DFT results

Compound & Space group & System & measured & Method & Remark & Ionization potential [eV] \\
\hline
AgO4I & #121 & (100) surface, film 13.0 angstroms in thickness & - & RPBE & - & 6.48 \\
Hg2ZnSeTe2 & #119 & (100) surface, film 6.7 angstroms in thickness & - & DFT-LDA & - & 5.34 \\
W2MoS6 & - & two-dimensional structure & - & GGA-PBE & - & 5.78 \\
ferroelectric lithium tantalate & - & (11-20) surface, film 5.1 angstroms in thickness & - & RPBE & - & 6.04 \\
ScSbSe2Te & #160 & two-dimensional structure, 2L & - & GGA-PBE & doubtful & 4.01 \\
cuprous oxide & #224 & (111) surface, film 10.0 angstroms in thickness & ionisation energy 5.54 eV (cuprite, simple cubic, (111) face, 300 K, photoemission with 6 eV laser light) & HSE03 & - & 5.59 \\
Ge4H & - & two-dimensional structure & - & GGA-PBE & - & 4.38 \\
InGaSe2 & R3m & sheet, 2 layers & - & TPSS & doubtful & 5.80 \\
In2AlAs2Sb & #156 & (11-20) surface, film 8.6 angstroms in thickness & - & GGA-PBEsol & - & 4.90 \\
V2MoO8 & - & two-dimensional structure & - & r²SCAN & doubtful & 8.77 \\
α-cristobalite GeO2 & P41212 & (001) surface, 14.4 Å film & - & GGA-PBEsol & - & 8.07 \\
SnGeSeTe & R3m & (11-20) surface, 4.2 Å film & - & GGA-PBEsol & - & 4.71 \\
HfZrO4 & Pc & (010) surface, 5.1 Å film & - & GGA-PBE & - & 7.19 \\
ilmenite-type magnesium metagermanate & #148 & (0001) surface, film 4.6 angstroms in thickness & - & r²SCAN & - & 5.29 \\
SnPtS4 & #10 & two-dimensional structure, 3L & - & GGA-PBEsol & - & 6.01 \\
InAl2Sb3 & #156 & (11-20) surface, film 4.5 angstroms in thickness & - & GGA-PBE & - & 5.03 \\
ordered Zr0.5Ti0.5PCl & #6 & two-dimensional structure, 1-layer & - & rVV10 & doubtful & 6.51 \\
wurtzite aluminum nitride & - & (10-10) surface, film 10.8 angstroms in thickness & AlN (P63mc): ionisation energy 9.5 eV (air-exposed epitaxial film, unchanged after sputter and anneal, synchrotron ARUPS) & r²SCAN & - & 5.85 \\
ordered ZnS0.8Se0.2 & #44 & (100) surface, film 5.7 angstroms in thickness & - & r²SCAN & - & 6.18 \\
MgInAlO4 & #160 & (11-20) surface, film 6.6 angstroms in thickness & - & GGA-PBEsol & - & 5.91 \\
NaLiCl2 & R-3m & (11-20) surface, 9.4 Å film & - & PBE+D3(BJ) & - & 6.40 \\
ordered Sn0.5Si0.5O2 & - & (100)-oriented film, slab thickness of about 9 Å, surface indexed in the ordered cell & - & WC & - & 7.25 \\
ordered Sr0.5Ca0.5Te & #123 & (110) surface, film 19.4 angstroms in thickness & - & DFT-LDA & - & 4.74 \\
ScBiSSeTe & - & neutral missing selenium atom (VSe) (next to 2 Bi and 1 Sc) in a sheet, calculated in a cell of 20 atoms & - & HSE & doubtful & 5.19 \\
BaSrBi & #44 & (010) surface, film 10.6 angstroms in thickness & - & GGA-PBE & - & 1.04 \\
ordered InSe0.5S0.5 & #164 & two-dimensional structure, 2L & - & PBE+D3(BJ) & - & 5.79 \\
6H-zinc sulfide & - & (10-10) surface, film 4.4 angstroms in thickness & ZnS (phase not stated): ionisation energy 7.5 eV & GGA-PBEsol & - & 4.93 \\
Al4Ga2TeSe5 & - & two-dimensional structure & - & GGA-PBE & doubtful & 6.02 \\
ordered BiSbSe1.5Te1.5 & - & two-dimensional structure & - & revTPSS & doubtful & 5.74 \\
beta-gallium oxide & #12 & (100) surface, film 17.9 angstroms in thickness & - & GGA-PBE & - & 6.98 \\
WSeTe & - & two-dimensional structure & - & GGA-PBEsol & doubtful & 5.33 \\
α-GeSe & Pnma & sheet, 4 layers & GeSe (orthorhombic (GeS-type, Pnma)): ionisation energy 5.47 eV (photoemission) & HSE06@PBE & - & 4.81 \\